Simulation summary

According to LDA, Ge2BiAsTe5 [P3m1] (fixed Ge2SbAsTe5 cell) has a calculated Eg (direct) of 0.338 eV.
At the B3LYP level, ScAl3N4 [Cm] shows a calculated Eg (direct) of 5.661 eV.
At the rSCAN level, Al2ScInN4 [P2/m] shows a calculated Eg (direct) of 2.322 eV.
According to GLLB-SC, vacancy-ordered double perovskite cesium hexachlorotellurate has a calculated Eg (direct) of 4.295 eV.
According to HSE06@PBE, HgZnS2 [P3m1] (+2% [11-20] uniaxial strain) has a calculated Eg (direct) of 0.949 eV.
In the lab, LiNbO3 (R3c) shows a smallest direct gap of 4.12 eV (optical absorption). According to PBE0@PBE, LN [Amm2] has a calculated Eg (direct) of 5.869 eV.
According to HSEsol, 2H-cuprous aluminate [P63/mmc] has a calculated Eg (direct) of 3.895 eV.
According to revPBE+D3(BJ), BiSbTe3 [R3m] (remark: doubtful: the gap is so narrow that the bands may be crossed or inverted) has a calculated Eg (direct) of 0.110 eV.
At the HSE06@PBE level, Zn4S2SeTe [Pmm2] (-3% biaxial strain in the (010) plane) shows a calculated Eg (direct) of 2.002 eV.
According to GW (G0W0@PBE), GeSi2O6 [C2] has a calculated Eg (direct) of 7.880 eV.
When Ga3AlN4 (alloy, P63mc) is measured, the band gap is 3.95 eV (film, 106 nm, 300 K, spectroscopic ellipsometry). According to PBEsol, Ga3AlN4 [P3m1] (+1% biaxial strain in (10-10), no Poisson relaxation) has a calculated Eg (direct) of 2.102 eV.
At the PBEsol level, MgZnSnO4 [Imma] (+2.4% biaxial strain in (001), no Poisson relaxation) shows a calculated Eg (direct) of 0.774 eV.
In experiments on GeO2 (rutile, P42/mnm), the band gap is 4.68 eV. At the HSE06 level, ideal beta-cristobalite germania [Fd-3m] shows a calculated Eg (direct) of 5.186 eV.
According to LDA, Zn2SSe [P3m1] (P = 3 GPa) has a calculated Eg (direct) of 1.786 eV.
Experimentally, ZnSe (F-43m) has a band gap of 2.67 eV (zincblende). At the PBEsol level, zinc-blende ZnSe [F-43m] shows a calculated Eg (direct) of 1.353 eV.
At the HSE06@PBE level, BaSrZr2O6 [Imm2] (P = 4 GPa) shows a calculated Eg (direct) of 5.501 eV.
Measurements on GaAlO3 (alloy, R-3c) find a band gap of 6.45 eV (film, XPS energy-loss onset). At the GW (G0W0@PBE) level, GaAlO3 [R3c] (-3% biaxial strain in the (0001) plane) shows a calculated Eg (direct) of 6.285 eV.
When unstrained Mo0.5W0.5S2 (alloy, P63/mmc) is measured, the smallest direct gap is 1.86 eV (300 K, A exciton transition energy, exciton binding not added). According to PBE0@PBE, WMoS4 [P-6m2] (+1.2% uniaxial strain along [11-20]) has a calculated Eg (direct) of 2.714 eV.
At the LDA level, NaLiS2 [P63/mmc] shows a calculated Eg (direct) of 1.242 eV.
At the PBE0@PBE level, SnPtS4 [C2/m] (+2% biaxial strain in (100), no Poisson relaxation) shows a calculated Eg (direct) of 2.573 eV.
According to AM05, Hf2GeSiO8 [I-4] has a calculated Eg (direct) of 4.533 eV.
At the B3LYP level, Sc5In3N8 [Pmm2] (+2.4% [010] uniaxial strain) shows a calculated Eg (direct) of 2.530 eV.
According to PBE, HfSi3O8 [P2/m] has a calculated Eg (direct) of 1.771 eV.
At the PBEsol level, Ga3AlSb4 [P3m1] (remark: doubtful: the gap is so narrow that the bands may be crossed or inverted) shows a calculated Eg (direct) of 0.086 eV.
Measurements on CdZn3O4 (alloy, P63mc) find a band gap of 2.46 eV (film, near-band-edge luminescence). At the PBEsol level, CdZn3O4 [Pm] (+1% uniaxial strain along [010]) shows a calculated Eg (direct) of 0.259 eV.
According to HSE06@PBE, MgCdZn2Se4 [Pm] has a calculated Eg (direct) of 2.114 eV.
At the HSE03 level, ScGe2SbTe5 [P3m1] shows a calculated Eg (direct) of 0.579 eV.
According to HSE06@PBE, spinel Y2CdSe4 [Fd-3m] has a calculated Eg (direct) of 1.476 eV.
At the GW (G0W0@PBE) level, KO3Br [R3m] (+4.5% shear strain between [0001] and [11-20]) (remark: doubtful: the step to a band edge, which was taken from another method's bands, may not hold here) shows a calculated Eg (direct) of 6.080 eV.
According to HSE06@PBE, Ba2OFCl [Cmme] has a calculated Eg (direct) of 4.592 eV.
Measurements on unstrained CaCd2P2 (P-3m1) find a band gap of 1.58 eV (powder, photoluminescence). At the PBEsol level, CaCd2P2 [P-3m1] (+1% biaxial strain in the (0001) plane) shows a calculated Eg (direct) of 0.861 eV.
At the r²SCAN level, Y3NbO7 [Cmmm] shows a calculated Eg (direct) of 3.250 eV.